## Ho2MgGe2 (space group P4/mbm)
DFT (r2SCAN) results
volume: 21.8 Å³/atom

## Bi2ScInO6 (space group R3)
DFT (r2SCAN) results
volume: 14.1 Å³/atom

## LaCuZnAs<sub>2</sub> (space group P3m1, no. 156)
r2SCAN+rVV10 results
volume: 20.9 Å³/atom

## Ru<sub>2</sub>Al<sub>2</sub>Ge (space group P-3m1, no. 164)
DFT (r2SCAN) results
volume: 15.4 Å³/atom

## Zn<sub>8</sub>I<sub>2</sub>O<sub>15</sub> (space group P-31m, no. 162)
DFT (r2SCAN) results
volume: 10.6 Å³/atom

## RbBa<sub>2</sub>I<sub>4</sub>Cl (space group I4/mcm, no. 140)
r2SCAN+rVV10 results
volume: 40.4 Å³/atom

## Cs<sub>2</sub>KCuO<sub>2</sub> (space group P4<sub>2</sub>/mnm, no. 136)
r2SCAN+rVV10 results
volume: 25.2 Å³/atom

## NaHoIn<sub>6</sub> (space group P4/mmm, no. 123)
DFT (r2SCAN) results
volume: 24.5 Å³/atom

## MgInBr<sub>3</sub> (space group R-3, no. 148)
r2SCAN+rVV10 results
volume: 31.5 Å³/atom
observed: MgInBr3 (Pnma): volume = 28.69 Å³/atom (diffraction)

## CsAuSe<sub>4</sub> (space group C2/m, no. 12)
r2SCAN+rVV10 results
volume: 30.2 Å³/atom

## LiTaMoO<sub>6</sub> (space group P31c, no. 159)
DFT (LDA) results
volume: 10.4 Å³/atom

## Os<sub>2</sub>BeAl (space group Fm-3m, no. 225)
DFT (r2SCAN) results
volume: 12.3 Å³/atom

## CaTh<sub>3</sub>As<sub>4</sub> (space group P4/mmm, no. 123)
DFT (r2SCAN) results
volume: 27.2 Å³/atom

## TaSiSb (space group P4/nmm, no. 129)
DFT (r2SCAN) results
volume: 18.2 Å³/atom

## TiNF (space group P4/nmm, no. 129)
r2SCAN+D4 results
volume: 10.0 Å³/atom

## AgSb<sub>2</sub>Se<sub>3</sub>Cl (space group P2<sub>1</sub>/m, no. 11)
r2SCAN+rVV10 results
volume: 24.6 Å³/atom

## Hf2RuPtAs2 (space group P-4m2)
DFT (PBE) results
volume: 19.3 Å³/atom

## ZrRuSn (space group P-62m, no. 189)
DFT (r2SCAN) results
volume: 18.8 Å³/atom

## Be<sub>4</sub>AlAsSe<sub>4</sub> (space group I-4, no. 82)
r2SCAN+rVV10 results
volume: 18.2 Å³/atom

## CdGeO<sub>3</sub> (space group R-3c, no. 167)
DFT (r2SCAN) results
volume: 10.3 Å³/atom
observed: CdGeO3 (C2/c): volume = 13.41 Å³/atom (diffraction)

## BaMoO<sub>4</sub> (space group P3, no. 143)
DFT (r2SCAN) results
volume: 21.1 Å³/atom
observed: BaMoO4 (I41/a): volume = 16.67 Å³/atom (298 K, diffraction)

## LaOI (space group P4/nmm, no. 129)
optB86b-vdW results
volume: 26.0 Å³/atom
observed: volume = 26.12 Å³/atom (diffraction)

## Zr<sub>2</sub>AsTe<sub>2</sub> (space group R-3m, no. 166)
r2SCAN+rVV10 results
volume: 26.2 Å³/atom

## CuScS<sub>2</sub> (space group P3m1, no. 156)
DFT (r2SCAN) results
volume: 18.2 Å³/atom
observed: volume = 18.40 Å³/atom (diffraction)

## ZnSbAs (space group Pna2<sub>1</sub>, no. 33)
r2SCAN+D4 results
volume: 26.8 Å³/atom

## CdSeO<sub>4</sub> (space group Pmn2<sub>1</sub>, no. 31)
r2SCAN+rVV10 results
volume: 13.2 Å³/atom

## Cs<sub>4</sub>K<sub>2</sub>Pd<sub>3</sub>C<sub>6</sub> (space group P31m, no. 157)
DFT (r2SCAN) results
volume: 27.8 Å³/atom

## SrAu<sub>2</sub>SiSe<sub>4</sub> (space group I222, no. 23)
r2SCAN+rVV10 results
volume: 25.9 Å³/atom

## CsAgZnTe<sub>2</sub> (space group Cmme, no. 67)
r2SCAN+rVV10 results
volume: 31.3 Å³/atom

## Y<sub>3</sub>BiO<sub>6</sub> (space group Ia-3, no. 206)
DFT (r2SCAN) results
volume: 15.5 Å³/atom

## rock-salt LiCl (space group Fm-3m)
r2SCAN+rVV10 results
volume: 16.4 Å³/atom
observed: volume = 17.00 Å³/atom (diffraction)

## Ta<sub>2</sub>WH<sub>2</sub> (space group Imm2, no. 44)
DFT (r2SCAN) results
volume: 11.4 Å³/atom